According to hybrid DFT (HSE06), the (010) surface of BaAgVTe3 [P21/m] (8.5 Å film) has a largest on-site spin moment of 2.671 μ_B.
According to hybrid DFT (HSE06), M-type terbium orthotantalate has a largest on-site spin moment of 5.916 μ_B. In the lab, it shows an ordered moment of 7.5 μB (monoclinic fergusonite (M), for Tb, 1.5 K, powder neutron diffraction).
According to hybrid DFT (HSE06), a sheet of MnSnSe4 [P2/m] (2 layers) has a largest on-site spin moment of 3.760 μ_B.
According to LDA+U, dittmarite-type KH₂MnPO₅ (100) (film 11.3 angstroms in thickness) (remark: not the ground state) has a largest on-site spin moment of 4.677 μ_B.
At the DFT-PBEsol level, HfMnO₄ (010) [P2/c] (film 10.3 angstroms in thickness) (remark: not the ground state) shows a largest on-site spin moment of 2.425 μ_B.
According to vdW-DF, K₂MnI₅ (100) [I4mm] (film 12.5 angstroms in thickness) has a largest on-site spin moment of 4.067 μ_B.
At the DFT-PBEsol level, Co substituting for Pt in YbPt3 [Pm-3m] (1 in 24) shows a largest on-site spin moment of 1.911 μ_B.
At the DFT-PBEsol level, Np₂Ni₂In (100) [P4/mbm] (film 7.0 angstroms in thickness) (remark: not the ground state; doubtful: the result may have an error that comes from the set-up or the analysis) shows a largest on-site spin moment of 3.512 μ_B.
At the hybrid DFT (HSE06) level, a film, in (110) orientation, of W₂IrRh (~8 Å thick, outermost Rh replaced by Co) (remark: doubtful) shows a largest on-site spin moment of 1.802 μ_B.
According to DFT-PBEsol, RbCuMnTeS [C222₁] (remark: not the ground state) has a largest on-site spin moment of 4.064 μ_B and a mixing energy relative to RbCuMnTe₂ and RbCuMnS₂ in the I-4m2 structure of 21.18 meV per atom.
At the PBEsol+U level, CaFeSbO₅ [C2/c] shows a largest on-site spin moment of 4.148 μ_B.
At the HSEsol level, kusachiite (bismuth cuprate) (remark: not the ground state) shows a largest on-site spin moment of 0.700 μ_B. When it is measured, the ordered moment is 0.63 μB (for Cu, very low temperature).
According to r2SCAN+rVV10, KNa₂CrO₄ (100) [I-42m] (film 11.5 angstroms in thickness) has a largest on-site spin moment of 0.846 μ_B.
According to HISS, CoPt₂O₆ (11-20) [P-31m] (film 10.2 angstroms in thickness) has a largest on-site spin moment of 3.196 μ_B.
According to LDA+U, ilmenite nickel titanium trioxide (11-20) (film 10.0 angstroms in thickness) (remark: not the ground state) has a largest on-site spin moment of 1.749 μ_B.
At the DFT (r2SCAN) level, Cu₃P₂O₈ [R3] (remark: not the ground state) shows a largest on-site spin moment of 0.700 μ_B. In experiments on Cu3P2O8 (P-1), the ordered moment is 0.68 μB (for Cu).
According to DFT (r2SCAN), the Mo_{In} defect in hexagonal yttrium indate [P6₃cm] (1 out of 6) (remark: doubtful: the result may have an error that comes from the set-up or the analysis) has a largest on-site spin moment of 0.555 μ_B.
According to DFT-PBEsol, BaGd₂PdO₅ [P4/mbm] has a largest on-site spin moment of 6.832 μ_B.
At the r2SCAN+rVV10 level, Sr₂CoReO₆ (010) [P2₁/c] (film 5.5 angstroms in thickness) (remark: not the ground state) shows a largest on-site spin moment of 2.361 μ_B.
According to WC+U, manganic oxide [Ia-3] has a largest on-site spin moment of 3.719 μ_B. As measured, Mn2O3 (Pbca) has an ordered moment of 3.3 μB (for Mn, 2 K, neutron powder diffraction).
At the HISS level, RbUAuTe₃ (110) [Cmcm] (film 4.2 angstroms in thickness) shows a largest on-site spin moment of 2.331 μ_B.
At the DFT (r2SCAN) level, Ra₂YOsO₆ [I4/mmm] (remark: not the ground state) shows a largest on-site spin moment of 1.611 μ_B.
According to DFT (r2SCAN), the (001) surface of MnSe2O5 [C2/c] (5.1 Å film) has a largest on-site spin moment of 4.331 μ_B.
According to hybrid DFT (HSE06), ZnVO₃ [Pnma] has a largest on-site spin moment of 0.866 μ_B.
According to hybrid DFT (HSE06), the N_{O} defect (6-fold site) in hexagonal yttrium sesquioxide [P-3m1] (1 out of 18) (remark: doubtful: differences from other cells or methods may come from unequal k-meshes, smearings or other settings) has a largest on-site spin moment of 0.823 μ_B.
At the r2SCAN+rVV10 level, the (11-20) surface of NiAg2Cu4 [R3m] (4.0 Å film) shows a largest on-site spin moment of 0.785 μ_B.
At the rSCAN level, dichlorobis(hydrazine)manganese(II) [C2/m] shows a largest on-site spin moment of 4.529 μ_B.
At the DFT-PBEsol level, Mg₂MnGaN₄ (110) [Pmn2₁] (film 8.5 angstroms in thickness) shows a largest on-site spin moment of 1.560 μ_B.
According to DFT-PBEsol, KGdPdO₃ [C2/m] has a largest on-site spin moment of 6.837 μ_B.
According to DFT (r2SCAN), In substituting for Ti (site 1 of 2) in La2Ti2SiO9 [C2/m] (1 in 4) has a largest on-site spin moment of 0.219 μ_B.
According to DFT-PBEsol, KHoS2 [R-3m] (remark: not the ground state) has a largest on-site spin moment of 3.821 μ_B.
At the DFT (r2SCAN) level, Cs₂SrMnBr₆ [P-3m1] shows a largest on-site spin moment of 4.620 μ_B.